Simulation summary

## TiRuRhAl in F-43m, cubic
HSE06 hybrid DFT results
formation energy: -1.26 eV per atom

## LiAg₃Cd₂Ge₂S₄Se₄ in C2, monoclinic
HSE06 hybrid DFT results
density: 4.866 g/cm³
mean distance to the nearest neighbour: 2.384 Å
lattice constant a: 8.206 Å
lattice constant b: 11.88 Å
lattice constant c: 8.017 Å
β of the conventional cell: 90.11 °

## ordered Sn₀.₁Si₀.₄Ge₀.₅ in Imm2, orthorhombic
MACE-MPA-0 (machine-learned potential) results
formation energy: 0.05 eV per atom

## palmierite-type Ba3Nb2O8 in R-3m, -1% biaxial strain in the (0001) plane
HSE06 hybrid DFT results
calculated band gap: 6.19 eV

## In6GaBi in P4/mmm
r2SCAN meta-GGA results
volume: 26.3 Å³ per atom

## FeBi2F8 in C2/m
DFT-LDA results
remark: doubtful: it includes the strain energy of another functional's geometry
formation energy: -2.41 eV per atom

## RbCoBiCl₆ in P312, trigonal, AFM, alternating (10-11) planes
DFT (PBEsol) results
net magnetic moment: 0.00 μB per atom

## SrMgGe₄ in P6/mmm, hexagonal
r2SCAN meta-GGA results
remark: doubtful
density of states within about 0.2 eV of the Fermi level: 0.346 states/eV per atom

## Hf₄NbC₅ in I4/m, tetragonal
HISS results
volume: 12.1 Å³ per atom

## Cr₇Ge in Pm-3, cubic
DFT (PBEsol) results
volume: 11.5 Å³ per atom

## Sc₂Rh₄TlAl in P4/mmm, tetragonal
rSCAN results
density of states within about 0.2 eV of the Fermi level: 0.212 states/eV per atom

## MgCd6Te7 in R3m, on the lattice of MgZn6Te7
vdW-DF2 results
calculated band gap: 1.44 eV

## CaAuAl in Pnma, orthorhombic
rMS-RPBEl results
remark: doubtful: it includes the strain energy of another functional's geometry
formation energy: -0.71 eV per atom

## In5HfN6 in C2/m
r2SCAN meta-GGA results
volume: 13.0 Å³ per atom

## C8H6N2O2Te4 in P-1
HSE06+D3(BJ) results
density of states within about 0.4 eV of the Fermi level: 0.057 states/eV per atom

## nitronium nitrate (N₂O₅), under 1 GPa pressure
r2SCAN+D4 results
volume: 11.0 Å³ per atom
measured: N2O5 (P63/mmc) at ambient pressure: volume = 11.89 Å³/atom (diffraction)

## RbZnInCl₆ in P312, trigonal
optPBE-vdW results
calculated smallest direct gap: 3.479 eV

## Ga₆PSb₅ in Pmmm, orthorhombic
WC results
density of states within about 0.4 eV of the Fermi level: 0.475 states/eV per atom

## InAl₄N₂As₃ in I-4m2, tetragonal
DFT (PBEsol) results
bulk modulus: 95 GPa

## Ba₂PrRuO₆ in P4/mmm, tetragonal, +4.5% axial strain in the [100] direction
HLE17 results
remark: doubtful
net magnetic moment: 0.41 μB per atom

## Pb₃Be₃S₂Se₄ in Cm, monoclinic
DD-r2SCANH results
calculated smallest direct gap: 2.237 eV
median energy of the optical transitions: 5.453 eV

## Mg3Zn3Se4Te2 in P3m1
DFT (PBEsol) results
remark: without LO-TO splitting
highest zone-center phonon frequency: 330 cm⁻¹

## NaZn2AlSe4 in P1
r2SCAN meta-GGA results
hole mass (harmonic mean over directions): 0.655 m_e

## Ga₂Al₂AsSb₃ in C2, monoclinic
DFT (PBEsol) results
hole mass (harmonic mean over directions): 0.117 m_e
shear modulus (Hill average): 32.16 GPa
Young's modulus (Hill average): 81.14 GPa
Poisson's ratio (Hill average): 0.261
Vickers hardness (empirical estimate): 4.857 GPa

## HfNb₃Pt₈ in Immm, orthorhombic
HSE06 hybrid DFT results
calculated band gap: 0.00 eV

## LaTlS2 in Imma
HSE06 hybrid DFT results
remark: doubtful: it includes the strain energy of another functional's geometry
energy relative to the R-3m order: 129.8 meV/atom

## RhIn₃ in Pnma, orthorhombic
DFT (PBEsol) results
formation energy: -0.31 eV per atom

## TaNb₂C₃ in Immm, orthorhombic, under 3 GPa pressure
r2SCAN meta-GGA results
volume: 11.1 Å³ per atom

## Co₄CuIn in F-43m, cubic, tetrahedral spin order
r2SCAN meta-GGA results
density of states within about 0.2 eV of the Fermi level: 1.158 states/eV per atom
largest spin moment on one atom: 1.425 μB

## BaGeBi₂ in Cmcm, orthorhombic
PET-MAD-S 1.6 (machine-learned potential) results
remark: doubtful: it relaxed to a cell whose proportions differ from the given one's by over 8%
formation energy: -0.37 eV per atom

## Ba2Hf2ZrO8 in C2/m
PBE0 results
calculated smallest direct gap: 6.526 eV

## CaBiO2Br in C2/m
DFT (PBEsol) results
volume: 18.7 Å³ per atom